Calculated properties

Formula	Symmetry	System	experiment	Functional	Remark	Result
orthorhombic Li2H4O2BrI	Pmm2, #25	+1% strain applied along the [001] axis	-	PBEsol	-	lowest optical-branch frequency at the BZ center (negative for an imaginary mode) 46.25 1/cm; average high-frequency dielectric constant 3.286; orientationally averaged refractive index in the long-wavelength limit 1.813
tetragonal SnZnAgNaS4	I-4, #82	-	-	DD-r2SCANH+SOC	-	theoretical Eg 2.50 eV
tetragonal Ge2Si	I-4m2, #119	shear strain of +3% between the [001] and [110] directions	-	GFN1-xTB (tight binding)	-	elastic strain energy 3.004 meV per atom; shear stress 1.358 GPa
monoclinic TiZrO4	C2, #5	biaxial ε∥ = -3%, (001) plane	-	r2SCAN	-	maximum first-shell O–neighbour separation r_max 2.211 Å; (001) out-of-plane strain 4.019 %
orthorhombic SnGeO4	Pmmm, #47	+3% strain applied along the [100] axis	-	HSE06	without LO-TO splitting	highest phonon wavenumber at q = 0 (without LO–TO splitting) 870 1/cm
MgAl2O4 spinel	Fd-3m	-0.8% biaxial strain in the (111) plane	unstrained MgAl2O4 (Fd-3m): volume = 9.87 Å³/atom (diffraction)	PET-MAD-S 1.6+D3(BJ) (machine-learned potential)	-	volume 9.2 Å³/atom
tetragonal IrHfCa	P4/nmm, #129	-	-	PET-OMat-S (machine-learned potential)	-	volume 24.7 Å³/atom
SrLaGa4	I-4m2	-	-	vdW-DF2	-	electronic DOS in a window of about ±0.2 eV centered on the Fermi energy 0.813 states/eV per atom
Ba2ZrPdO6	Fm-3m	-	-	PBEsol+DMFT	-	largest lasting magnetic moment of any d shell in the paramagnetic regime 0.029 μB; largest unscreened (instantaneous) d-shell local moment 1.102 μB
tetragonal ZnMnGe	P4/nmm, #129	-	-	HSE06	not the ground state	magnetization M 1.28 μ_B/atom
LuP2O4Cl	P4/mmm	-	-	HSE06	-	theoretical Eg^dir 1.701 eV
Ag2InAlTe4	I-4	-	-	OFR2	-	theoretical Eg 0.79 eV